compound, symmetry, measured, theory, result
C14H15N3S, P-1, -, r2SCAN+rVV10, electron density of states mass 2.1 m_e; effective density of conduction states at 300 K 7.5e+19 per cm³; distance to the next conduction band 0.25 eV; hole mass 9.4 m_e; hole density of states mass 11 m_e; effective density of valence states at 300 K 9.2e+20 per cm³
ThRb2I4Br2, C2/m, -, r2SCAN with spin–orbit coupling, valence spin splitting 0.00 meV; valence spin splitting coefficient α 0.00 eV Å; conduction spin splitting 0.00 meV; conduction spin splitting coefficient α 0.00 eV Å
Y5Se6, C2/m, -, r2SCAN+rVV10, reflectance (450 nm) 13 %; reflectance (550 nm) 5 %; reflectance (633 nm) 19 %; reflectance (650 nm) 28 %
Cs4H4Te2O10·10H2O, P-1, -, r2SCAN, field gradient Vzz (Te) 14.2 ×10²¹ V/m²; field gradient's asymmetry (Te) 0.45
Zn4Rh5Nb, P4/mmm, -, r2SCAN, states at the Fermi level per eV per atom of its element (Nb 4d) 1.40; states at the Fermi level per eV per atom of its element (Rh 4d) 0.62; states at the Fermi level per eV per atom of its element (Zn 3d) 0.016
FeTi2Zr, P4/mmm, -, r2SCAN, wavelength (dip in reflectance) 410 nm; reflectance (dip in reflectance) 53 %
Na2RbSi17, Fd-3m, -, r2SCAN, absorption of a small sphere in water (400 to 700 nm) 3.2 μm²/μm³; absorption of a small sphere in water (700 to 1350 nm) 15 μm²/μm³
FeSiO3, Pbca, "shear modulus = 52 GPa (295 K, Voigt-Reuss-Hill average of measured elastic constants), Poisson's ratio = 0.28 (295 K, Voigt-Reuss-Hill average of measured elastic constants), density = 3.96 g/cm³ (ferrosilite, orthorhombic), bulk modulus = 101 GPa (295 K, Voigt-Reuss-Hill average of measured elastic constants)", r2SCAN+U, shear modulus 54.1 GPa; Young's modulus 136 GPa; Poisson ratio 0.26; density 3.97 g/cm³; hydrostatic bulk modulus 90.2 GPa; universal anisotropy index 0.28
WNbSeS3, Pm, -, r2SCAN+rVV10, elastic constant (C46) 3.9 GPa
Sc6AlP2Se3, C2/m, -, r2SCAN, nearest neighbours (Sc–P) 2.61 Å; nearest neighbours (Sc–Se) 2.70 Å; nearest neighbours (Sc–Al) 2.74 Å
FeMnRb2H6, P-3m1, -, r2SCAN, "electrons per atom (filled shells, Rb 4p) 6.0; band centre from the valence band top (filled shells, Rb 4p) -11.92 eV; electrons per atom (filled shells, Mn 3d) 5.4; band centre from the valence band top (filled shells, Mn 3d) -2.96 eV; electrons per atom (filled shells, Fe 3d) 7.1; band centre from the valence band top (filled shells, Fe 3d) -0.98 eV"
Hg2PCl, Pmma, -, r2SCAN+rVV10, theoretical band gap 1.41 eV
ZnGd2BaO5, Pnma, -, r2SCAN, bulk over shear modulus 2.17; longitudinal sound speed 5.28 km/s; transverse sound speed 2.82 km/s; mean sound speed 3.15 km/s; Debye temperature 387 K; minimum lattice thermal conductivity 1.0 W/(m K)
IrTiSc, P-62m, -, r2SCAN, mean Bader basin volume (Sc) 11.2 Å³; mean Bader basin volume (Ti) 11.2 Å³; mean Bader basin volume (Ir) 31.9 Å³
YRu4P12, Im-3, -, r2SCAN, unscreened plasma energy of free electrons 1.62 eV; lowest plasmon 21.90 eV; interband onset 0.32 eV; sunlight absorbed by an opaque piece 58 %; daylight through a 10 nm film 28 %; mean interband ε2 from 800 to 2500 nm 7.5
YCo2, P6/mmm, -, r2SCAN, interband ε2 (0.5 eV) 35; interband ε2 (0.75 eV) 24; interband ε2 (1 eV) 21; interband ε2 (1.25 eV) 25; interband ε2 (1.5 eV) 26; interband ε2 (2 eV) 29
BeBaO2, P3121, -, r2SCAN shifted to the HSE06 gap, refractive index at 589 nm (across c) 1.86; refractive index at 589 nm (along c) 1.88
La3MgIr2, Ibam, -, r2SCAN, mean Bader charge (La) 1.27 e; mean Bader charge (Mg) 1.08 e; mean Bader charge (Ir) -2.45 e
RhAg2KF6, R-3, -, r2SCAN, "electrons per atom (filled shells, F 2p) 5.6; band centre from the valence band top (filled shells, F 2p) -4.47 eV"
SrIrGa2, Pmmn, -, r2SCAN, field gradient Vzz (Sr) 1.95 ×10²¹ V/m²; field gradient's asymmetry (Sr) 0.73; quadrupole coupling size (Sr) 14.4 MHz; highest NQR line (Sr) 2.29 MHz; field gradient Vzz (Ga) 12.0 ×10²¹ V/m²; field gradient's asymmetry (Ga) 0.08
Mg3AgBi, P21/m, -, r2SCAN, wavelength (dip in reflectance) 700 nm; reflectance (dip in reflectance) 60 %
FrRb3At4, Cmmm, -, r2SCAN+rVV10, theoretical least direct gap 3.44 eV; theoretical band gap with spin-orbit coupling 2.60 eV; theoretical least direct gap with spin-orbit coupling 2.60 eV
Al4CuIr3Y2, P-4m2, -, r2SCAN, elastic constant (C11) 158 GPa; elastic constant (C12) 112 GPa; elastic constant (C13) 132 GPa; elastic constant (C33) 172 GPa; elastic constant (C44) 42.8 GPa; elastic constant (C66) 33.9 GPa
GaAgCuMg3Y3, P-6, -, r2SCAN, mean Bader basin volume (Y) 18.3 Å³; mean Bader basin volume (Mg) 9.1 Å³; mean Bader basin volume (Cu) 41.8 Å³; mean Bader basin volume (Ag) 39.2 Å³; mean Bader basin volume (Ga) 39.0 Å³